Computed values

hybrid DFT (HSE06) predicts that ZnBa3P2O (P4/mmm, #123) (at 1.5 gigapascals) has a volume strain εV of -3.799 %.
HSEsol gives BiAlMg2O6 (R3, #146) (biaxial ε∥ = -0.8%, (0001) plane) a calculated band gap of 3.2 eV.
DFT (r2SCAN) predicts that Ti5Te4 (I4/m) (+1.6% biaxial strain in the (100) plane) has an average DOS within approximately ±0.2 eV of the Fermi level of 0.753 states/eV per atom, an energy relative to the unstrained structure of 2.266 meV per atom and an avg. in-plane stress (+ = tension) of 1.159 GPa.
PBEsol+D3(BJ) predicts that Sr3BaO3 (Imm2, #44) (biaxial ε∥ = -0.5%, (001) plane) has a calculated band gap of 0.3 eV.
PET-OMat-S (machine-learned potential) gives In4PtIrBa2 (Amm2, #38) (uniaxially strained by +1% along [010]) an energy relative to the unstrained structure of 0.204 meV per atom and a stress along the uniaxial loading direction (positive for tension) of 0.294 GPa.
hybrid DFT (HSE06) predicts that ZnCu2GeTe3Se (Cm, #8) (P1 ordered phase, 50% dissimilar pairs) has a calculated band gap of 0.4 eV.
rev-vdW-DF2 gives δ-gallium(II) selenide (P6_3mc, #186) (shear strain of +2.4% between the [11-20] and [0001] directions) a directional harmonic mean hole mass ⟨1/mh*⟩⁻¹ of 0.192 m₀, an energy relative to the unstrained structure of 0.394 meV per atom and a shearing stress of 0.212 GPa. Measurements on GaSe (P63mc) find a hole mass of 2.16 m_e (film, 1 layer, in the basal plane, room-temperature ARPES).
DFT (r2SCAN) predicts that AgLiB2S4 (I-4, #82) (shear strain of +1.12% between the [110] and [001] directions) has a CBM effective mass of 0.44 m₀.
DFT (r2SCAN) predicts that TaCs3S4 (I-42m, #121) has an E_form of -1.4 eV/atom.
r2SCAN+rVV10 predicts that Li4BaAs2 (R-3m, #166) has a directional harmonic mean hole mass ⟨1/mh*⟩⁻¹ of 0.426 m₀.
optB88-vdW predicts that C8H18N2S4 (C2/m) has a CBM effective mass of 1.68 m₀.
DFT-PBEsol gives Ag4CaP2 (R-3m, #166) a volume per atom of 18 A^3/atom.
r2SCAN+D3(BJ) gives C8H10N14O4 (P-1, #2) (biaxial ε∥ = +2%, (001) plane) a directional harmonic mean hole mass ⟨1/mh*⟩⁻¹ of 2.093 m₀, an energy relative to the unstrained structure of 0.682 meV per atom and an avg. in-plane stress (+ = tension) of 0.510 GPa.
DFT-PBEsol predicts that In7NP6 (R3m, #160) has an E_form of -0.1 eV/atom.
hybrid DFT (HSE06) predicts that W2B (I4/mcm) (-2.25% uniaxial strain along [001], other dimensions held) has a calculated band gap of 0.0 eV. In experiments on unstrained W2B (I4/mcm), the band gap is 0 eV (a metal, no gap).
PET-OMat-S (machine-learned potential) predicts that hexagonal tungsten carbide (uniaxially strained by +3% along [11-20]) has a volume per atom of 11 A^3/atom. In experiments on unstrained WC (P-6m2), the volume is 10.32 Å³/atom (diffraction).
DFT-PBEsol predicts that BiKSSe (Cm, #8) has a CBM effective mass of 0.20 m₀.
DFT-PBEsol predicts that Pd5VTe (P4/mmm, #123) (uniaxially strained by +0.75% along [001]) has an average lateral strain of -0.287 %.
PET-OMat-S (machine-learned potential) gives AuRu3Y2 (R-3m, #166) (remark: without LO-TO splitting) a highest-frequency Γ mode without LO–TO splitting of 251 cm-1.
SCAN gives FeMnLa2O6 (R-3, #148) (remark: doubtful: it includes the strain energy of another functional's geometry) an E_form of -3.0 eV/atom.
MACE-MPA-0 (machine-learned potential) predicts that pentavanadium octasulfide (C2/m, #12) (biaxial ε∥ = +0.5%, (100) plane) has an energy relative to the unstrained structure of 0.366 meV per atom and an avg. in-plane stress (+ = tension) of 0.694 GPa.
DFT (LDA) predicts that Be4CsAs3 (P4/mmm, #123) has a volume per atom of 18 A^3/atom.
DFT-PBEsol gives PbMgS2 (Pmc2_1, #26) a volume per atom of 27 A^3/atom.
hybrid DFT (HSE06) gives ZnWO4 (P2/c) (+1% biaxial strain in the (010) plane) a first-shell O bond distance (max.) of 2.129 Å and a perpendicular strain ε⊥ along the (010) normal of -1.025 %.
DFT (r2SCAN) gives TiAgGa (P63/mmc) (+1.5% biaxial strain in the (0001) plane) a volume per atom of 17 A^3/atom.
HSE06+D3(BJ) gives C5H6O2 (P2_1/c, #14) (at 1.5 gigapascals) (remark: without LO-TO splitting) a highest-frequency Γ mode without LO–TO splitting of 3258 cm-1.
MS0 gives TaNb4C5 (I4/m, #87) (constrained to the Hf4TaC5 lattice) an average DOS within approximately ±0.2 eV of the Fermi level of 0.378 states/eV per atom.
hybrid DFT (HSE06) gives PtMnTe (R3m, #160) (uniaxially strained by -1% along [1-100]) a calculated band gap of 0.0 eV.
LDA (VWN) gives HfTe (P4/nmm) (+3.6% biaxial strain in the (001) plane, other dimensions held) an average DOS within approximately ±0.2 eV of the Fermi level of 0.689 states/eV per atom.
PET-MAD-S 1.6 (machine-learned potential) gives CuGe2P3 (Cc, #9) an E_form of -0.1 eV/atom.
r2SCAN+rVV10 gives Co4CaSrC4 (I422, #97) a volume per atom of 15 A^3/atom.
BLYP predicts that In2Sc3N5 (Immm, #71) (remark: doubtful: it includes the strain energy of another functional's geometry) has an E_form of -0.9 eV/atom.